{"compound": "BiMg₂VO₆", "space_group": "Pnma, no. 62", "method": "PBE0", "formation energy [eV per atom]": -2.35}
{"compound": "KOs₂O₆", "space_group": "Fd3̄m, no. 227", "method": "revTPSS", "formation energy [eV per atom]": -1.10}
{"compound": "defect chalcopyrite ZnGa₂Se₄", "space_group": "I4̄, no. 82", "method": "HSE06", "formation energy [eV per atom]": -0.78}
{"compound": "Tl2Cu2SnS4", "space_group": "Ibam", "method": "r²SCAN", "formation energy [eV per atom]": -0.41}
{"compound": "Eu2ZnGe2OS6", "space_group": "P-421m", "method": "HSE06", "formation energy [eV per atom]": -1.37}
{"compound": "cotunnite-type BaBr₂", "lab value": "formation enthalpy -755 kJ/mol (298 K)", "method": "HSE06", "formation energy [eV per atom]": -2.45}
{"compound": "NiTa2O6", "space_group": "P42/mnm", "method": "RPBE", "formation energy [eV per atom]": -2.21}
{"compound": "vysotskite (PdS)", "space_group": "P42/m", "lab value": "formation enthalpy -75 kJ/mol, or -0.389 eV/atom", "method": "RPBE", "formation energy [eV per atom]": -0.30}
{"compound": "hexagonal LaBr₃", "lab value": "formation enthalpy -904.3 kJ/mol (298.15 K, quoted from Cordfunke and Konings' critical assessment)", "method": "PET-OMat (a learned potential that was trained on PBE), at its own relaxed structure and not DFT's", "formation energy [eV per atom]": -2.03}
{"compound": "β-Ga₂Se₃", "lab value": "Ga2Se3 (phase not stated): formation enthalpy -406 kJ/mol (298 K, emf cell)", "method": "BEEF-vdW", "formation energy [eV per atom]": -0.59}
{"compound": "Pd2Ga", "space_group": "Pnma", "lab value": "formation enthalpy -193 kJ/mol (give or take 0.021, by high-temperature direct synthesis calorimetry)", "method": "vdW-DF2", "formation energy [eV per atom]": -0.47}
{"compound": "cubic GaAs", "lab value": "formation enthalpy -0.368 eV/atom (298 K)", "method": "PBE+D3", "formation energy [eV per atom]": -0.31}